Ti3CoIr2Al6 (space group Cmmm), at 15 GPa
functional: r²SCAN
lowest optical phonon frequency at Γ (imaginary shown as negative): 122.4 1/cm

cubic barium zirconate
functional: PET-MAD-S 1.6+D3(BJ) (machine-learned potential)
V/N: 14.7 Å³ per atom
measured: volume 14.73 Å³/atom (diffraction)

orthorhombic CaMg2SeS2 (space group Immm, orthorhombic)
functional: PET-MAD-S 1.6 (machine-learned potential)
transverse elastic wave velocity in the polycrystal: 3.782 km/s
Debye temperature derived from elastic moduli: 454.8 K

cubic Cd4S3O (space group P-43m, cubic)
functional: GGA-PBEsol
mean phonon thermal conductivity κ_ph at a temperature of 300 K: 6.604 W m-1 K-1
direction-averaged lattice contribution to the thermal conductivity at room temperature with every element isotopically pure: 6.786 W m-1 K-1

monoclinic wolframite scandium niobate, -2% uniaxial strain along [001]
functional: HSE
computed minimum direct band gap: 5.309 eV
strain energy: 3.288 meV atom⁻¹
uniaxial tensile stress (negative in compression): -4.505 GPa
measured: unstrained ScNbO4 (monoclinic wolframite-type, P2/c): band gap 4.8 eV (powder, UV-vis diffuse reflectance)

hexagonal Ti3FeIrGa3 (space group P-6, hexagonal)
functional: r²SCAN
mass per unit volume: 8.333 g/cc
mean nearest-neighbor separation: 2.552 angstrom
a: 6.840 angstrom
lattice constant c: 2.955 angstrom
mean separation ⟨d⟩ between iridium and its 11 closest neighbors: 2.705 angstrom
mean separation ⟨d⟩ between iron and its 11 closest neighbors: 2.598 angstrom

1T-VTe2 (space group P-3m1), +4.5% shear strain between [1-100] and [11-20]
functional: r2SCAN+D3(BJ)
mean nearest-neighbor separation: 2.684 angstrom
min. V–1NN distance: 2.684 angstrom
longest center-to-vertex distance in the V coordination polyhedron: 2.730 angstrom

monoclinic tetraarsenic pentasulfide (space group P21, monoclinic)
functional: HSE06+D3(BJ)
computed minimum direct band gap: 2.652 eV